{"formula": "Sc6N5", "sg": "C2/m", "xc": "r²SCAN+rVV10", "energy of formation [eV/atom]": -2.07}
{"formula": "Sc2Pt", "sg": "Pnma", "case": "(101) slab", "xc": "DFT (r2SCAN)", "work function [eV]": 3.50}
{"formula": "La2MgTiO6", "sg": "P21/c", "experimental value": "volume 12.10 Å³/atom (diffraction)", "xc": "DFT (r2SCAN)", "volume [Å³/atom]": 12.2}
{"formula": "SrCaZn2", "sg": "Pmc2_1", "case": "(102) slab", "xc": "DFT (r2SCAN)", "surface energy [J/m2]": 0.62}
{"formula": "quadruple perovskite CaCu3Mn4O12", "experimental value": "volume 9.49 Å³/atom (diffraction)", "xc": "DFT (r2SCAN)", "volume [Å³/atom]": 9.3}
{"formula": "Ta3C", "sg": "Cmmm", "xc": "DFT (r2SCAN)", "elongation of the equilibrium shape": 1.06, "flatness of the equilibrium shape": 1.03, "share of the equilibrium shape on its main form of face [%]": 20, "mean surface energy of the equilibrium shape [J/m²]": 2.946, "formation energy of a 5 nm particle [eV per atom]": -0.014, "sphericity of the equilibrium shape": 0.94}
{"formula": "HgCd3Se4", "sg": "P-4m2", "xc": "r²SCAN+rVV10", "volume [Å³/atom]": 28.6}
{"formula": "BaCa2Al2Si2", "sg": "Immm", "xc": "DFT (r2SCAN)", "net moment [μB/atom]": 0.00}
{"formula": "BaMg11Al", "sg": "C2/m", "case": "(041) slab", "xc": "DFT (r2SCAN)", "surface energy [J/m2]": 0.76}
{"formula": "Hg2CdTe3", "sg": "Cc", "xc": "r²SCAN+rVV10", "density [g/cm³]": 7.14, "energy above competing phases [meV/atom]": 4, "cohesive energy [eV/atom]": 1.98}
{"formula": "ZnCo3Fe8O16", "sg": "Cm", "case": "neutral O vacancy", "xc": "r²SCAN+U", "change of the net moment by a vacancy [μB]": 0.00}
{"formula": "UTa2O7", "sg": "Imma", "xc": "r²SCAN+U", "net moment [μB/atom]": 0.00}
{"formula": "TbNbRu2", "sg": "P4/mmm", "xc": "DFT (r2SCAN)", "shear modulus [GPa]": 65, "Young's modulus [GPa]": 173}
{"formula": "calcium pyrovanadate (Ca2V2O7)", "sg": "P-1", "case": "(102) slab", "xc": "DFT (r2SCAN)", "surface energy [J/m2]": 0.62}
{"formula": "CsVOF3", "sg": "Pbam", "xc": "hybrid DFT (HSE06)", "theoretical band gap [eV]": 4.33}
{"formula": "NiAsS3", "sg": "C2/m", "xc": "r²SCAN+rVV10", "bulk modulus [GPa]": 40}
{"formula": "full-Heusler Na2TlSb", "xc": "G0W0 with spin-orbit coupling", "theoretical band gap [eV]": 0.38}
{"formula": "ScV2Al4", "sg": "I4/mmm", "xc": "DFT (r2SCAN)", "density [g/cm³]": 3.73, "cohesive energy [eV/atom]": 4.41, "states at Fermi level [per eV per atom]": 0.36}
{"formula": "LaCuCdP2", "sg": "P3m1", "xc": "DFT (r2SCAN)", "energy of formation [eV/atom]": -0.83}
{"formula": "PbB2Se4", "sg": "I422", "xc": "r²SCAN, averaged at 300 K, over all directions", "mean hole mass [mₑ]": 0.54}
{"formula": "bismuth copper oxysulfide (BiCuOS)", "sg": "P4/nmm", "experimental value": "band gap 1.07 eV (powder, infrared diffuse reflectance)", "xc": "hybrid DFT (HSE06)", "theoretical band gap [eV]": 1.43}
{"formula": "Ag2CdSiTeSe3", "sg": "Cm", "xc": "hybrid DFT (HSE06)", "theoretical band gap [eV]": 1.21}
{"formula": "Ca2CuGa3", "sg": "Cm", "xc": "DFT (r2SCAN)", "volume [Å³/atom]": 20.2}
{"formula": "Ta5Mo4Co", "sg": "P4/mmm", "xc": "DFT (r2SCAN)", "energy of formation [eV/atom]": -0.18}
{"formula": "KZnAs", "sg": "P4/nmm", "xc": "r²SCAN+rVV10, harmonic", "lowest optical phonon at Γ (negative if imaginary) by r2SCAN [cm⁻¹]": 67, "highest phonon at Γ without the LO shift by r2SCAN [cm⁻¹]": 220, "lowest phonon among the waves that double the cell (negative if imaginary) by r2SCAN [cm⁻¹]": 27, "most imaginary phonon (negative, or 0 if there is none) by r2SCAN [cm⁻¹]": 0, "top of the phonon spectrum by r2SCAN [cm⁻¹]": 227, "mean phonon frequency by r2SCAN [cm⁻¹]": 131}
{"formula": "CoPt4", "sg": "I4/mmm", "case": "point defect Vac_Co[0], Co-rich", "xc": "DFT (r2SCAN)", "defect formation energy [eV]": 1.62}
{"formula": "NaRe3As2", "sg": "C2/m", "xc": "DFT (r2SCAN)", "net moment [μB/atom]": 0.00}
{"formula": "2H-CuScO2", "sg": "P63/mmc", "experimental value": "volume 12.79 Å³/atom (300 K, diffraction)", "xc": "r²SCAN+U+rVV10", "volume [Å³/atom]": 12.6}
{"formula": "Rh3Si7", "sg": "Im-3m", "xc": "DFT (r2SCAN)", "remark": "−1.67 eV on another face", "adsorption energy of CO by r2SCAN [eV]": -1.20}
{"formula": "Ta4MoS10", "sg": "Cm", "xc": "r²SCAN+rVV10", "volume [Å³/atom]": 19.2}
{"formula": "TiWCu", "sg": "P4/nmm", "xc": "DFT (r2SCAN)", "volume [Å³/atom]": 14.6}
{"formula": "pyrochlore Tl2Ru2O7", "xc": "DFT (r2SCAN)", "density [g/cm³]": 9.00, "energy above competing phases [meV/atom]": -6, "cohesive energy [eV/atom]": 4.37}